DFT results

crystal  symmetry  system  theory  remark  result  experiment
Li2RaSiSe4  I-42m  -  r²SCAN+SOC  -  effective mass of electrons 0.42 m_e  -
W2Mo3  R-3m  -  r²SCAN+SOC  -  cell volume per atom 15.7 Å^3/atom  -
NbZrSnSe6  R3  -  rVV10  -  calculated VBM–CBM gap 0.00 eV  -
Li2TlRhO4  P2/m  -  HSE06 hybrid DFT  -  effective mass of electrons 0.53 m_e  -
MgHgTe2  P3m1  at 2 GPa  r2SCAN meta-GGA  -  cell volume per atom 33.1 Å^3/atom  -
TiRh2Ge2  I4/mmm  (001) biaxial strain, ε = +1%  r2SCAN meta-GGA  -  a-axis lattice constant 3.986 Å; c lattice constant 10.11 Å; density 8.249 g/cm³; mean nearest-neighbour distance 2.516 Å; d_min(Ti–first shell) 3.055 Å; d_max from Ti to its first coordination shell 3.218 Å  -
Pb2In2STe4  R3m  -  HSE06 hybrid DFT  -  calculated VBM–CBM gap 0.00 eV  -
TiRuGe  P-6m2  -  SevenNet-l3i5 (machine-learned potential)  -  cell volume per atom 15.1 Å^3/atom  -
brownmillerite barium indate  -  (001) biaxial strain, ε = -1%  DD-PBE0+SOC  -  calculated smallest valence-to-conduction band gap at the same k-point 2.878 eV  Ba2In2O5 (Ima2): optical gap 2.94 eV (at an unstated temperature, by diffuse reflectance spectroscopy, on a polycrystal)
Zr2AlN  R-3m  -  HSE06 hybrid DFT  -  average DOS within approximately ±0.2 eV of the Fermi level 0.299 states/eV per atom; mean Fermi speed 5.190 10⁵ m/s  -
Sc2InGaN4  Cm  -  r2SCAN meta-GGA  -  average of the 6 shortest interatomic distances from the Ga site 2.193 Å  -
Zn2Ge2P3Sb  C2  uniaxially strained by -1.2% along [010]  DD-r²SCANH  -  calculated smallest valence-to-conduction band gap at the same k-point 1.383 eV  -
LaZnIn2  P4/mmm  -  TPSS  doubtful: it includes the strain energy of another functional's geometry  E_f -0.37 eV/atom  -
Au4Ca4Bi3Sb  P-43m  -  PET-MAD-S 1.6 (machine-learned potential)  -  compression modulus 56 GPa  -
YNi2Si2  I4/mmm  (110) biaxial strain, ε = +2%  PET-OMAD-S (machine-learned potential)  without LO-TO splitting  highest-frequency Γ mode without LO–TO splitting 364 1/cm  -
Mg2Cd2STe3  Cm  -  DFT (PBEsol)  doubtful  static dielectric constant 9.5  -
Cr3MnAl2  P4mm  -  HSE06 hybrid DFT  -  cell volume per atom 11.9 Å^3/atom  -
WMoSi2  Imm2  -  HSE06 hybrid DFT  -  calculated VBM–CBM gap 0.00 eV  -
CoIrSb2Te2  P21  -  DFT (PBEsol)  -  effective mass of electrons 0.87 m_e  -
As2Te5  C2/m  -  optB86b-vdW  -  average DOS within approximately ±0.2 eV of the Fermi level 0.111 states/eV per atom  -
Mn3FeNi2  P4/mmm  +3% biaxial strain in the (110) plane  SevenNet-l3i5 (machine-learned potential)  -  lowest zone-centre optic mode frequency (negative when imaginary) 108.5 1/cm  -
Rb2TiBr2Cl4  I4/mmm  -  r²SCAN+D3(BJ)  -  static dielectric constant 7.3  -
Mg3ZnSi2O8  R-3m  -  HLE17  -  effective mass of electrons 0.40 m_e  -
NbCoSi2  P4/nmm  -  HSE06 hybrid DFT  -  average DOS within approximately ±0.2 eV of the Fermi level 0.289 states/eV per atom; Hill-averaged shear modulus GH 141.4 GPa; isotropic Young's modulus in the Voigt–Reuss–Hill (VRH) scheme 342.1 GPa; single-crystal elastic constant C11 360.5 GPa; single-crystal elastic constant C12 146.6 GPa; single-crystal elastic constant C13 114.5 GPa  -
ZrAuGe2  P4/mmm  -  LAK  -  E_f -0.22 eV/atom  -
AuCuS  Cmcm  constrained to the AgCuS lattice  DFT (PBEsol)  -  average DOS within approximately ±0.2 eV of the Fermi level 0.076 states/eV per atom  -
Au2AgZn  P4/mmm  at 4 gigapascals  DFT (PBEsol)  -  calculated VBM–CBM gap 0.00 eV  -
Pd4CuIn  P3m1  -  HSEsol  doubtful  largest atomic spin magnetic moment 0.448 μB  -
SrSiO3 (strontium metasilicate)  P212121  -  HSE06 hybrid DFT  -  calculated VBM–CBM gap 6.49 eV  -
LaCu2P2  P-3m1  -  HSE03  -  average DOS within approximately ±0.2 eV of the Fermi level 0.491 states/eV per atom  -
ZrZnAg  I4mm  -  r2SCAN meta-GGA  -  ρλ figure of merit for basal-plane transport 7.659 10⁻¹⁶ Ω m²; ρ0 × λ (∥ c) 12.47 10⁻¹⁶ Ω m²  -
Sc7AlN8  I4/mmm  -  DFT (PBEsol)  -  lowest zone-centre optic mode frequency (negative when imaginary) 47.32 1/cm  -